r2SCAN predicts that a H interstitial in YB$_4$ [P4/mbm, #127] has a binding energy of a single interstitial H atom of -0.51 eV, a V(host + one H atom) − V(host) of 1.8 Å3 and a H-induced change in net cell magnetic moment (one atom added) of 0.00 Bohr magnetons. r2SCAN gives a ZnCu$_2$Ho$_2$(310) slab [P4/mbm, #127] a WF of 3.70 eV. r²SCAN+rVV10 predicts that Sc$_5$Sb$_2$Te$_2$ [Cmce, #64] has an average volume per atom of 23.4 Å3/atom. HSEsol predicts that Ba$_2$S$_3$ [I4$_1$md, #109] has a calculated minimum vertical gap between the valence and conduction bands of 2.53 eV, a calculated band gap including spin-orbit coupling of 2.52 eV, a volumetric mass density of 4.43 g cm⁻³ and an energy above the lowest-energy combination of other phases of 44 meV per atom. As measured, it has a density of 4.13 g/cm³ (single crystal, X-ray density, X-ray diffraction). r2SCAN predicts that NaCaRh4Ge4 [P4/mmm] has a K$_0$ of 102 GPa. r2SCAN gives La5Si4 [P41212] an elongation of the equilibrium crystal shape of 1, a Wulff shape flatness of 1.05, a percentage area of the main crystallographic form in the equilibrium habit of 35 %, an area-weighted mean surface energy from the Wulff construction of 0.942 J/m^2, an E$_f$ of a 5 nm nanoparticle of -0.560 eV/atom and a degree of sphericity of the equilibrium crystal habit of 0.97. r²SCAN+U+rVV10 gives beta-PbO$_2$ a formation energy from the elements of -1.06 eV/atom. Measurements on it find a formation enthalpy of -277 kJ/mol (rutile, 298 K). HSE06+D3 gives Zr$_3$Te$_2$S$_4$ [P$\bar{3}$m1, #164] a volumetric mass density of 5.19 g cm⁻³ and an energy above the lowest-energy combination of other phases of 47 meV per atom. HSE06 predicts that CaAl2O4 [Cmcm] has a calculated E$_{gap}$ of 6.27 eV. HSE06 gives SiTeS [P2$_1$/c, #14] a calculated E$_{gap}$ of 2.93 eV. HSE06 predicts that Ba4Ta2O9 [P63/m] has a calculated E$_{gap}$ of 5.64 eV. r2SCAN gives Co$_3$Li$_2$B$_2$ [Pbam, #55] a volumetric mass density of 5.62 g cm⁻³, an energy above the lowest-energy combination of other phases of 33 meV per atom, an atomization energy per atom of 4.38 eV/atom and an electronic DOS g(E$_F$) of 0.27 per eV per atom. r2SCAN predicts that AlCu$_4$Ce [Cmmm, #65] has a calculated E$_{gap}$ of 0.00 eV. r2SCAN predicts that ZrAgRbTe$_3$ [P2$_1$/m, #11] has an average volume per atom of 33.3 Å3/atom. HSE06 gives Rb$_2$Te$_3$O$_7$ [P$\bar{1}$, #2] a calculated E$_{gap}$ of 4.42 eV. r2SCAN gives δ1-MoN a shear modulus G of 182 GPa and a Young's modulus E of 468 GPa. When MoN (P63mc) is measured, the shear modulus is 190 GPa (ultrasonic sound velocities). PBE0 predicts that AgZn7Hf8F48 [P-1] has a formation energy from the elements of -3.36 eV/atom. r2SCAN gives a Cu$_8$Li$_3$(12$\bar{1}$) slab [P$\bar{1}$, #2] a WF of 3.89 eV. r2SCAN gives GaPtO$_4$ [I4$_1$md, #109] (remark: the crystal is unstable) a decomposition energy per O$_2$ released of -0.77 eV per molecule. r2SCAN predicts that Hf3TiN4 [R-3m] has a shear modulus G of 175 GPa and a Young's modulus E of 434 GPa. r2SCAN predicts that a Nb$_2$SmN$_4$(130) slab [Cmcm, #63] has a WF of 2.59 eV. r²SCAN+rVV10 predicts that SmK$_3$Br$_6$ [R3, #146] (remark: 4f moments left out) has a total magnetic moment per atom of 0.00 Bohr magnetons per atom. r²SCAN+rVV10 predicts that In$_4$Se$_3$S$_2$ [C2/m, #12] has an average volume per atom of 25.7 Å3/atom. B3LYP gives AlGa$_{24}$In$_7$O$_{48}$ [Cm, #8] a calculated E$_{gap}$ of 3.56 eV.